Simulation summary

[DFT-r2SCAN] Cu2SnS3 (space group No. 44), -1% equibiaxial strain in (001): lowest optical phonon at the zone centre (negative if imaginary) = 65.23 cm⁻¹
[PET-OMAD-S (machine-learned potential)] SrCu2Ga (space group No. 12) (remark: without LO-TO splitting): highest zone-center phonon frequency = 225 cm⁻¹
[DFT-PBEsol] ZrS (space group No. 129), +1.6% equibiaxial strain in (110): volume = 17.8 Å³ per atom [experimental value: unstrained ZrS (P4/nmm): volume = 19.88 Å³/atom (diffraction)]
[DFT (LDA)] SnGeO2 (space group P21): volume = 15.4 Å³ per atom
[DFT-r2SCAN] Rh2ZnSi (space group No. 123), at the lattice parameters of Rh2ZnAl: mean distance to the nearest neighbour = 2.546 Å, mean distance from the Si site to its 8 nearest neighbours = 2.511 Å
[PET-OMat-S (machine-learned potential)] CrW2 (space group No. 12): formation energy = 0.07 eV per atom
[DFT-r2SCAN] ordered BeSnP1.5As0.5 (space group No. 5): hole mass (harmonic mean over directions) = 0.230 m_e
[HSE06+D3] TlCl2Br (space group Cm): theoretical band gap = 2.99 eV
[SCAN+rVV10] PdCuSi2 (space group P4/mmm) (remark: doubtful): mean Fermi velocity = 8.074 10⁵ m/s
[DFT (LDA)] Sc2AlTl (space group Fm-3m): bulk modulus = 84 GPa
[DFT-r2SCAN] Ti2WRh (space group No. 123): density of states within about 0.2 eV of the Fermi level = 0.595 states/eV per atom, mean Fermi velocity = 3.999 10⁵ m/s, Drude plasma energy (mean over directions) = 4.838 eV, Drude plasma energy (in the basal plane) = 5.147 eV, resistivity times mean free path, ρλ (mean over directions) = 11.03 10⁻¹⁶ Ω m², resistivity times mean free path, ρλ (in the basal plane) = 9.769 10⁻¹⁶ Ω m²
[DFT-r2SCAN] MgSnSeO6 (space group P312): volume = 11.0 Å³ per atom
[DFT-r2SCAN] Ba3CaAu (space group Pm-3m): density = 4.000 g/cm³, mean distance to the nearest neighbour = 3.497 Å, lattice constant a = 6.459 Å, mean distance from the Ba site to its 2 nearest neighbours = 3.229 Å
[DFT-HSE06] CuAlTe2 (space group No. 122): lowest optical phonon at the zone centre (negative if imaginary) = 58.47 cm⁻¹
[SG4] Au3In (space group No. 221) (remark: without LO-TO splitting): highest zone-center phonon frequency = 142 cm⁻¹
[DFT (LDA)] Sc2RuPt (space group P4/mmm), +2% biaxial strain in the (100) plane: theoretical band gap = 0.00 eV
[DFT-PBEsol] TiSi3C4 (space group No. 38), uniaxial [010] strain of +1.5%: energy relative to the unstrained cell = 2.105 meV/atom, uniaxial stress, positive in tension = 4.202 GPa
[rVV10] rhombohedral WS2, [11-20]–[0001] shear strain: +6.75%: lowest optical phonon at the zone centre (negative if imaginary) = 278.0 cm⁻¹
[DFT-HSE06] MgAg2SiS4 (space group No. 82): theoretical band gap = 2.96 eV
[r2SCAN+D3(BJ)] Cu2VTeS3 (space group No. 8), -0.75% equibiaxial strain in (001): density of states within about 0.2 eV of the Fermi level = 0.556 states/eV per atom, energy relative to the unstrained cell = 0.676 meV/atom, mean in-plane stress, positive in tension = -0.657 GPa
[DFT-HSE06] L21 YPd2Sn, pressurized to 7.5 GPa (remark: without LO-TO splitting): highest zone-center phonon frequency = 189 cm⁻¹
[DFT (LDA)] LuInGa2N4 (space group No. 156), at the lattice parameters of ScInGa2N4: theoretical band gap = 1.12 eV
[r2SCAN+rVV10] TaSnSi2CGe3 (space group Cm): density of states within about 0.2 eV of the Fermi level = 0.288 states/eV per atom
[DFT-PBEsol] InRhF6 (space group R-3): static dielectric constant = 5.9